Computed values

Compound	Space group	Method	Bulk elastic modulus [GPa]	experiment
orthorhombic ordered Zr0.5Ti0.5GeO4	Immm	PET-OMAD-S (machine-learned potential)	213	-
MgLaPt2Zn2	P-3m1	SevenNet-0 (machine-learned potential)	89	-
Zr6GaZn	P-6m2	DFT-PBEsol	105	-
cubic beryllium telluride BeTe	F-43m	AFQMC	62	bulk modulus 66.8 GPa (zinc blende (B3), powder, 300 K)
cubic magnesium zinc nitride Mg6Zn2N	Fm-3m	PET-OMat-S (machine-learned potential)	53	-
orthorhombic HfSi2GeO8	Cmmm	DFT-r2SCAN	272	-
RhNiAl2	Pmma	DFT-PBEsol	191	-
monoclinic Cd7S4TeSe2	Cm	Stillinger-Weber (force field)	56	-
Hf2Rh	I4/mcm	MACE-MPA-0 (machine-learned potential)	133	-
Sc2RhZn	P4/mmm	MACE-MPA-0 (machine-learned potential)	85	-
triclinic ordered Sr1.5Ca0.5N2H	P1	PET-OMat-S (machine-learned potential)	43	-
Ca3MgAs2N6	P1	PET-OMat-S (machine-learned potential)	105	-
Ga3BP4	R3m	DFT-PBEsol	96	-
Sc2Au4ZnGa	P4/mmm	MACE-MPA-0 (machine-learned potential)	97	-
trigonal Nb3VC2P2	P3m1	DFT-PBEsol	241	-
orthorhombic intermetallic TaAu	Pmmn	DFT-PBEsol	218	-
tetragonal intermetallic Ca2GaSn	P4/mmm	DFT-PBEsol	41	-
orthorhombic ordered Mg0.5Hg0.5Te0.25Se0.75	Fmm2	B3LYP+SOC	41	-
rhombohedral cesium thallium indium chloride CsTl2InCl6	R3	PET-OMat-S (machine-learned potential)	14	-
La2O3	R-3c	DFT-PBEsol	107	La2O3 (A-type hexagonal, P-3m1): bulk modulus 113 GPa
tetragonal magnesium scandium germanide Mg2ScGe	P4/mmm	DFT-HSE06	64	-
rhombohedral lithium cadmium nitride Li4CdN2	R-3m	PET-OMat-S (machine-learned potential)	62	-
rhombohedral palladium platinum hydride PdPtH6	R-3	PET-MAD-S 1.6 (machine-learned potential)	45	-
orthorhombic intermetallic Au4CuSn	Cmmm	DFT-PBEsol	145	-